* TaMo7 in P4/mmm: HSE06 K_0 279 GPa
* RbNaZnS₂ in C2/c, No. 15: RS-DDH+SOC computed E_gap 4.24 eV
* Mo₆B₃C in Amm2, No. 38, biaxial ε_∥ = -0.5%, (001) plane: SevenNet-0 (machine-learned potential) (remark: without LO-TO splitting) top zone-centre optical mode 642 1/cm
* scheelite-type calcium molybdate, under biaxial strain of +3% in the (110) plane, other dimensions fixed: PBEsol elastic strain energy 11.96 meV per atom, average in-plane normal stress (+ tensile, − compressive) 4.598 GPa
* InS (indium monosulfide) in C2/m, No. 12: vdW-DF-C09 atomic volume 26.2 A^3/atom [lab value: InS (Pnnm): volume 23.29 Å³/atom (diffraction)]
* SnSi₂Ge₃ in I4̄m2, No. 119, under uniaxial strain of +1% in the [001] direction: WC atomic volume 23.7 A^3/atom
* ordered Na₀.₅Li₀.₅H in P4/mmm, No. 123: PBEsol atomic volume 11.1 A^3/atom
* SrLa₂Hg₃ in P4/mmm, No. 123, shear strain of +1.5% between the [100] and [001] directions: PBEsol+D3(BJ) density of states N(E) averaged over approximately E_F ± 0.2 eV 0.965 states/eV per atom, elastic strain energy 0.619 meV per atom, shear stress 0.472 GPa
* LaYO3 in P-3m1, at 5 GPa: PBEsol (remark: without LO-TO splitting) top zone-centre optical mode 561 1/cm
* Ba₂V₃O₉ in P2₁, No. 4, under uniaxial strain of +0.75% in the [001] direction: PET-OMat-S (machine-learned potential) lowest optical phonon frequency at Γ (imaginary shown as negative) 54.78 1/cm
* NbV₂Au₉ in P3̄m1, No. 164: HSEsol magnetization M 0.80 Bohr magnetons per atom
* Mg₃BAsO₃ in P6₃/mmc, No. 194: PBEsol lowest optical phonon frequency at Γ (imaginary shown as negative) -250.0 1/cm
* HfIrGa in F4̄3m, No. 216: r2SCAN (remark: doubtful: two programs disagree under PBEsol) crystal density 12.66 g/cm^3
* Ba₂LaTaO₆ in C2/m, No. 12, biaxial ε_∥ = -3%, (001) plane: HSE06 computed minimum direct band gap 5.276 eV
* PbGe4SiN8 in R3m: PBEsol (remark: doubtful) static dielectric constant 18.8
* VPd₃ in Fmmm, No. 69: r2SCAN atomic volume 14.5 A^3/atom [lab value: VPd3 (I4/mmm): volume 14.34 Å³/atom (diffraction)]
* Lu₃InS₆ in R3, No. 146: SevenNet-0 (machine-learned potential) elastic stiffness coefficient c44 27.93 GPa, Poisson's ratio (Voigt–Reuss–Hill average) 0.348, longitudinal acoustic velocity (polycrystalline average) 4.322 km s⁻¹, aggregate shear-wave velocity V_S 2.089 km s⁻¹, Debye temperature derived from elastic moduli 243.3 K
* ScGaAl2N4 in Cmmm, +1.2% uniaxial strain along [100]: r2SCAN maximum first-shell bond length around gallium 2.097 Å, average lateral strain -0.249 %
* ordered Hg₀.₂Zn₀.₈Se₀.₂Te₀.₈ in Cm, No. 8: PBEsol lowest optical phonon frequency at Γ (imaginary shown as negative) 25.89 1/cm
* Ca₂AlNbO₆ in I4/m, No. 87, constrained to the Sr₂AlNbO₆ lattice: HSE06 computed E_gap 4.78 eV
* RbReCl₆ in R3̄, No. 148, biaxial ε_∥ = +1%, (101̄0) plane: SevenNet-0 (machine-learned potential) (remark: without LO-TO splitting) top zone-centre optical mode 328 1/cm
* hexagonal BaBr2 in P-62m, -3% uniaxial strain along [1-100]: PBEsol static dielectric constant 11.9
* Ga₅N₄Sb in Cm, No. 8: HSE06 formation energy from the elements -0.15 eV per atom
* CaMgAu₂Ga in F222, No. 22: PBEsol atomic volume 20.7 A^3/atom
* Ti₂Co₂Al in Immm, No. 71: r2SCAN+rVV10 formation energy from the elements -0.37 eV per atom
* ordered Ba₀.₄Sr₀.₄Ca₀.₂O in Cm, No. 8: rigid-ion Morse (force field) atomic volume 17.8 A^3/atom
* ordered Mg₀.₂Zn₀.₈S in I4̄, No. 82: PBEsol Debye temperature derived from elastic moduli 348.1 K
* La₃YLu₂Se₃S₃ in Cm, No. 8: r2SCAN lattice parameter a 6.965 Å, lattice constant b 12.06 Å, c-axis length 7.253 Å, crystal density 6.841 g/cm^3, average nearest-neighbor distance ⟨d_NN⟩ 2.780 Å, conventional unit cell angle β 108.7 deg
* ZnSiN2 in R3m: HLE16 m_h* (harmonic average over directions) 0.773 mₑ
* Y2Co4AlGa3 in Amm2: r2SCAN+rVV10 density of states N(E) averaged over approximately E_F ± 0.2 eV 0.560 states/eV per atom
* HfGeO₄ (hafnium germanate) in P4̄2₁m, No. 113: PET-OMAD-S (machine-learned potential) VRH shear modulus G 110.7 GPa, modulus of elasticity (Hill average) 283.7 GPa, elastic stiffness coefficient c11 275.1 GPa, elastic stiffness coefficient c12 177.5 GPa, elastic stiffness coefficient c13 152.6 GPa, elastic stiffness coefficient c33 464.2 GPa
* NaCaHgSb in F4̄3m, No. 216: r2SCAN computed minimum direct band gap 0.751 eV